Computed values

At the DFT (r2SCAN) level, Y<sub>4</sub>PSe<sub>2</sub>O [No. 10] shows a DOS within ~0.2 eV of E<sub>F</sub> of 0.371 states/eV per atom.

According to hybrid DFT (HSE06), InGaPSb [Pmmm] has a DOS within ~0.2 eV of E<sub>F</sub> of 0.386 states/eV per atom and a mean magnitude of the group velocity on the Fermi surface of 10.13 10⁵ m/s.

At the SOGGA level, niobium selenide (Nb<sub>3</sub>Se<sub>2</sub>) [No. 139] shows a DOS within ~0.2 eV of E<sub>F</sub> of 0.443 states/eV per atom.

According to GFN1-xTB (tight binding), a 2D slab of niobium molybdenum sulfide (NbMoS<sub>4</sub>) (+1% equibiaxial in-plane strain) has a DOS within ~0.2 eV of E<sub>F</sub> of 0.892 states/eV per atom, a strain-induced change in total energy of 2.175 meV atom⁻¹ and a mean normal membrane stress (tension positive) of 0.888 N/m.

According to DFT (PBEsol), magnesium platinum boride (Mg<sub>2</sub>Pt<sub>4</sub>B) [No. 65] (at 12 GPa) has a DOS within ~0.2 eV of E<sub>F</sub> of 0.285 states/eV per atom.

Experimentally, UAu2Si2 (I4/mmm) has an ordered moment of 0.9 μB (for U, give or take 0.1, in an up-up-down pattern of equal moments, at 2 K, by neutron diffraction and magnetisation, on a single crystal). At the HISS level, uranium gold silicide (UAu<sub>2</sub>Si<sub>2</sub>) [No. 129] (remark: not the ground state) shows a DOS within ~0.2 eV of E<sub>F</sub> of 0.309 states/eV per atom, a degree of spin polarisation around E<sub>F</sub> of 26.87 % and a maximum site-projected spin moment of 2.131 μ_B.

According to BEEF-vdW, Ni2In-type MnFeGe (+1% strain applied along the [1-100] axis) has a DOS within ~0.2 eV of E<sub>F</sub> of 0.774 states/eV per atom, a degree of spin polarisation around E<sub>F</sub> of -18.60 % and a maximum site-projected spin moment of 2.840 μ_B.

According to PBEsol+SOC, Zr3NbTi2Ge4 [Amm2] (+1.6% biaxial strain in the (100) plane) has a DOS within ~0.2 eV of E<sub>F</sub> of 0.832 states/eV per atom.

According to DFT (r2SCAN), zirconium tantalum indium carbide (Zr<sub>3</sub>TaIn<sub>2</sub>C<sub>2</sub>) [No. 156] has a DOS within ~0.2 eV of E<sub>F</sub> of 0.333 states/eV per atom, a polycrystalline shear modulus in the Voigt-Reuss-Hill approximation of 89.21 GPa, a Hill Young's modulus E<sub>H</sub> of 219.7 GPa, an elastic stiffness constant C<sub>11</sub> of 251.5 GPa, an elastic stiffness constant C<sub>12</sub> of 61.82 GPa and an elastic stiffness constant C<sub>13</sub> of 90.05 GPa.

At the r²SCAN+rVV10 level, KCoBr3 [P63/mmc] (no spin) shows a DOS within ~0.2 eV of E<sub>F</sub> of 1.068 states/eV per atom.

At the DFT (LDA) level, Y2Li2In [P4/mbm] (remark: doubtful) shows a DOS within ~0.2 eV of E<sub>F</sub> of 1.061 states/eV per atom.

At the SCAN+rVV10 level, PdCuAuIn [Pmmm] (at 4.5 GPa) shows a DOS within ~0.2 eV of E<sub>F</sub> of 0.348 states/eV per atom and a mean magnitude of the group velocity on the Fermi surface of 7.956 10⁵ m/s.

According to DFT (PBEsol), Cd4SnSe5 [I4/mmm] (on the lattice of Cd4SnS5) has a DOS within ~0.2 eV of E<sub>F</sub> of 0.185 states/eV per atom.

At the DFT (r2SCAN) level, BaSrSn4 [P2/m] shows a DOS within ~0.2 eV of E<sub>F</sub> of 0.062 states/eV per atom.

According to DFT (r2SCAN), aluminum boride (AlB<sub>2</sub>) [No. 191] (under +2.4% shear between [11-20] and [1-100]) has a DOS within ~0.2 eV of E<sub>F</sub> of 0.116 states/eV per atom, a strain-induced change in total energy of 3.925 meV atom⁻¹ and a shearing stress (τ) of 6.149 GPa.

At the DFT (LDA) level, WInOI4 [C2/m] (remark: doubtful: the average over energy may be far from the value at the Fermi level itself, and can even change the other way) shows a DOS within ~0.2 eV of E<sub>F</sub> of 0.686 states/eV per atom.

According to DFT (PBEsol), ZrCo2P2 [I4/mmm] has a DOS within ~0.2 eV of E<sub>F</sub> of 0.484 states/eV per atom, a degree of spin polarisation around E<sub>F</sub> of 0.33 %, a maximum site-projected spin moment of 0.480 μ_B, a magnetocrystalline anisotropy energy E<sub>MCA</sub> (positive favors an easy axis) of 0.027 meV atom⁻¹, a magnetocrystalline anisotropy energy per unit volume (positive values favor an easy axis) of 0.354 MJ/m³ and an orbital magnetic moment μ<sub>L</sub> of the most magnetic species of 0.018 μ_B.

Experimentally, unstrained NaFeF3 (Pnma) has an ordered moment of 4.246 μB (for Fe, 2 K, neutron powder diffraction). At the DFT (PBEsol) level, sodium iron fluoride (NaFeF<sub>3</sub>) [No. 63] (uniaxial [010] strain of +2%, laterally clamped) shows a DOS within ~0.2 eV of E<sub>F</sub> of 0.637 states/eV per atom, a degree of spin polarisation around E<sub>F</sub> of -100 %, a maximum site-projected spin moment of 3.648 μ_B, a strain-induced change in total energy of 0.857 meV atom⁻¹ and an axial stress under uniaxial loading (tensile positive) of 1.991 GPa.

At the DFT (r2SCAN) level, iron indium nitride (Fe<sub>7</sub>InN<sub>2</sub>) [No. 225] (under biaxial strain of -0.75% in the (001) plane) shows a DOS within ~0.2 eV of E<sub>F</sub> of 0.684 states/eV per atom, a degree of spin polarisation around E<sub>F</sub> of -72.44 % and a maximum site-projected spin moment of 3.122 μ_B.

At the DFT (PBEsol) level, cadmium tin sulfide (Cd<sub>2</sub>SnS<sub>3</sub>) [No. 71] shows a DOS within ~0.2 eV of E<sub>F</sub> of 0.139 states/eV per atom, a polycrystalline shear modulus in the Voigt-Reuss-Hill approximation of 31.74 GPa, a Hill Young's modulus E<sub>H</sub> of 83.14 GPa, a Poisson's ratio ν<sub>H</sub> in the Hill approximation of 0.310, an isotropic aggregate V<sub>P</sub> of 4.455 km/s and a S-wave velocity of the polycrystalline material of 2.338 km/s.

According to DFT (r2SCAN), Ti4CrFe3 [P4/mmm] has a DOS within ~0.2 eV of E<sub>F</sub> of 0.618 states/eV per atom.

According to DFT (PBEsol), Ti4FePd3 [P4/mmm] has a DOS within ~0.2 eV of E<sub>F</sub> of 0.997 states/eV per atom.

At the SG4 level, intermetallic Ir<sub>6</sub>InAl [No. 123] shows a DOS within ~0.2 eV of E<sub>F</sub> of 1.032 states/eV per atom.

At the DFT (LDA) level, CsCl-type CaHg shows a DOS within ~0.2 eV of E<sub>F</sub> of 0.538 states/eV per atom, a mean magnitude of the group velocity on the Fermi surface of 7.909 10⁵ m/s, a polycrystalline shear modulus in the Voigt-Reuss-Hill approximation of 25.55 GPa, a Hill Young's modulus E<sub>H</sub> of 65.36 GPa, an elastic stiffness constant C<sub>11</sub> of 70.78 GPa and an elastic stiffness constant C<sub>12</sub> of 38.51 GPa.